We ran vdW-DF-C09 on tetragonal perovskite SrRuO3 (I4/mcm) (+2.4% equibiaxial strain in (100)) and found that its magnetic moment is 0.32 μB per atom. Experimentally, unstrained SrRuO3 (orthorhombic distorted perovskite (GdFeO3 type), Pnma) has a saturation moment per atom of 0.28 μB (high-field magnetization).
When HoAl2 (Fd-3m) is calculated with DFT (r2SCAN) (remark: not the ground state), the magnetic moment is 1.44 μB per atom. In experiments on it, the saturation moment per atom is 3.05 μB (single crystal, 2 K, magnetization).
We ran PBEsol+U+D3(BJ) on Ag2CuF4 (Cmce) and found that its magnetic moment is 0.14 μB per atom.
We ran DFT (PBEsol) on TiAg8 (I4/mmm) and found that its magnetic moment is 0.14 μB per atom.
When MnCo3Al2 (P-3m1) (uniaxial strain ∥ [0001]: -1.5%) is calculated with MS1, the magnetic moment is 0.69 μB per atom.
We ran HSEsol on TmInTe2 (R-3m) and found that its magnetic moment is 0.48 μB per atom.
We ran HLE17 on UAgCu4 (F-43m) (remark: not the ground state) and found that its magnetic moment is 0.54 μB per atom.
When VTe2 (P-6m2) (with the lattice vectors of MoTe2) is calculated with r2SCAN+rVV10, the magnetic moment is 0.33 μB per atom.
When AgCrTeF2 (P4/mmm) (parallel magnetic moments) is calculated with SCAN+rVV10, the magnetic moment is 0.66 μB per atom.
When Pt2CoAl3 (P4/mmm) (on the lattice of Rh2CoAl3) is calculated with OFR2, the magnetic moment is 0.15 μB per atom.
When HMnOCl (Cmc21) is calculated with hybrid DFT (HSE06), the magnetic moment is 0.00 μB per atom.
We ran BEEF-vdW on Ir3Co5 (Pmm2) and found that its magnetic moment is 0.93 μB per atom.
When RbCrSnSe4 (P1) is calculated with optB88-vdW, the magnetic moment is 0.41 μB per atom.
We ran DFT (PBEsol) on Gd2CoAl4Si2 (I4/mmm) (+4.5% shear, axes [110] and [001]) and found that its magnetic moment is 1.58 μB per atom.
We ran DFT (PBEsol) on Co4PtNi4 (I4/mmm) (+2.4% [100] uniaxial strain, lateral dimensions fixed) and found that its magnetic moment is 1.06 μB per atom.
We ran BEEF-vdW on Co3Pt (P-6m2) and found that its magnetic moment is 1.38 μB per atom.